Task: estimate the r2SCAN+rVV10 result for Mn6NiBi2 in #189.
Answer: volume 18.3 Å³ per atom

Task: estimate the r2SCAN+rVV10 result for SnGe2Br6 in #12.
Answer: electron effective mass 0.40 electron masses

Q: What does r2SCAN meta-GGA give for Sr2Nb2O7 in #36 (-1% uniaxial deformation along [100])?
A: The volume is 13.9 Å³ per atom.
Measurements on unstrained Sr2Nb2O7 (Cmc21) find a volume of 13.58 Å³/atom (diffraction).

Task: estimate the SevenNet-l3i5 (machine-learned potential) result for Ti2FeAuCo2Al2 in #115 (remark: not the ground state; doubtful: it relaxed to a cell whose proportions differ from the given one's by over 8%).
Answer: lowest optical phonon at the zone centre (negative if imaginary) 70.66 cm⁻¹

Task: estimate the SCAN result for FePt6Au in #123 (remark: doubtful: it includes the strain energy of another functional's geometry).
Answer: formation energy -0.19 eV per atom

Task: estimate the vdW-DF3-opt2 result for In2AgAu3Sn3 in #156 (remark: doubtful).
Answer: density of states within about 0.2 eV of the Fermi level 0.309 states/eV per atom

Q: What does SevenNet-0 (machine-learned potential) give for Cd2IrO4 in P2/m (on the lattice of Mn2IrO4)?
A: The bulk modulus is 152 GPa.

Task: estimate the HSE12s result for YRu2GaC in Cmcm.
Answer: calculated band gap 0.00 eV

Task: estimate the mBEEF result for Ca3PdGa3Sn2 in #189 (remark: doubtful: it includes the strain energy of another functional's geometry).
Answer: formation energy -0.61 eV per atom

Task: estimate the HISS result for Fe3CoPdNi in #156.
Answer: magnetic moment 1.96 μB per atom

Task: estimate the DFT-LDA result for CoNi in #51.
Answer: orbital moment of the most magnetic element 0.072 μB

Q: What does DFT (PBEsol) give for InScN2 in P3m1?
A: The volume is 13.9 Å³ per atom.

Task: estimate the DFT (PBEsol) result for Pb4Sn3Se2Te5 in R3m (-2.25% biaxial strain in the (0001) plane).
Answer: volume 30.3 Å³ per atom

Task: estimate the RPA@r2SCAN result for chalcopyrite CuBSe2 in I-42d.
Answer: formation energy -0.27 eV per atom

Q: What does PBEsol+DMFT give for MnGa2Al6 in #189 (P-62m ordering, 0% unlike pairs)?
A: The largest lasting moment of a d shell in the paramagnet is 0.253 μB, the largest instantaneous moment of a d shell is 1.851 μB and the mass enhancement of the quasiparticles is 1.135.

Q: What does r2SCAN meta-GGA give for Zr3Co4Si4 in #71 (under biaxial strain of -2.4% in the (001) plane, other dimensions fixed)?
A: The mean distance to the nearest neighbour is 2.399 Å, the shortest distance from Si to its first shell of neighbours is 2.283 Å and the longest distance from Si to its first shell of neighbours is 2.742 Å.

Task: estimate the v2-sregTM result for Mo5V3 in #65.
Answer: calculated band gap 0.00 eV

Q: What does HSE12 give for HfZr3Mo2Si4 in #38 (under biaxial strain of +2% in the (001) plane, other dimensions fixed)?
A: The calculated band gap is 0.00 eV.

Task: estimate the r2SCAN meta-GGA result for AlMo5 in #65.
Answer: longest distance from Mo to its first shell of neighbours 3.276 Å

Q: What does DD-RSH-CAM give for C10H9N3 in #2?
A: The calculated smallest direct gap is 5.284 eV.

Task: estimate the MS2 result for Ag4La3SbO4S4 in #107 (remark: doubtful: it includes the strain energy of another functional's geometry).
Answer: formation energy -1.75 eV per atom

Q: What does r2SCAN meta-GGA give for In2Al3N5 in #12?
A: The lattice constant a is 10.07 Å, the lattice constant b is 3.042 Å, the lattice constant c is 7.567 Å, the density is 6.248 g/cm³, the mean distance to the nearest neighbour is 2.055 Å and the β of the conventional cell is 119.2 °.

Q: What does PBEsol+DMFT give for ScTiSnN in #164?
A: The largest lasting moment of a d shell in the paramagnet is 0.152 μB, the largest instantaneous moment of a d shell is 1.572 μB and the mass enhancement of the quasiparticles is 1.126.

Q: What does optPBE-vdW give for C4HAs5 in P21/c (remark: doubtful: it includes the strain energy of another functional's geometry)?
A: The formation energy is 0.46 eV per atom.